Simulation summary

At the rev-vdW-DF2 level, BAs in P-6m2 shows an atomic volume of 18 Å³ per atom. In experiments on BAs (F-43m), the volume is 13.63 Å³/atom (diffraction).

According to DFT-PBE, W2MoS6O3 in Cmmm has an atomic volume of 23 Å³ per atom.

According to DFT-PBEsol, NiAl2 in I4/mmm has an atomic volume of 13 Å³ per atom.

At the DFT-PBE level, ZrGe3O8 in C222 (+0.5% biaxial strain in the (001) plane) shows an atomic volume of 12 Å³ per atom.

At the PET-OMat-S (machine-learned potential) level, PbHfO3 in P4mm (+1.6% uniaxial strain along [001]) shows an atomic volume of 15 Å³ per atom. In the lab, unstrained PbHfO3 (Pbam) shows a volume of 13.97 Å³/atom (diffraction).

According to DFT (r2SCAN), SnGeSi2O8 in P3 (+2.4% biaxial strain in the (0001) plane) has an atomic volume of 19 Å³ per atom.

At the GFN1-xTB (tight binding) level, WMoS4 in P-6m2 (+3.6% uniaxial strain along [0001]) shows an atomic volume of 18 Å³ per atom.

At the Stillinger-Weber (force field) level, wurtzite ZnSe in P6_3mc (+3% biaxial strain in the (0001) plane) shows an atomic volume of 24 Å³ per atom. Measurements on unstrained ZnSe (P63mc) find a volume of 22.39 Å³/atom (diffraction).

According to DFT-PBE, HfZrO4 in P-4m2 (-2% biaxial strain in the (001) plane) has an atomic volume of 11 Å³ per atom.

According to DFT (LDA), Mo3InTe3 in P63/m (-1.5% biaxial strain in the (0001) plane) has an atomic volume of 23 Å³ per atom.

At the DFT-PBEsol level, MoRe6Co in P-6m2 shows an atomic volume of 14 Å³ per atom.

According to EAM (force field), Co4Al3Fe in P4/mmm (+2% biaxial strain in the (100) plane) has an atomic volume of 13 Å³ per atom.

At the MACE-MPA-0 (machine-learned potential) level, GeZrSi2O8 in I-4m2 shows an atomic volume of 10 Å³ per atom.

At the DFT-PBE level, TaNbAsP in Imm2 (-3.6% biaxial strain in the (010) plane) shows an atomic volume of 16 Å³ per atom.

According to DFT (LDA), In2AlPAs2 in Cm (-0.8% uniaxial strain along [010]) has an atomic volume of 24 Å³ per atom.

According to DFT-PBE, MnFe4B2Ge in I4/mcm has an atomic volume of 10 Å³ per atom.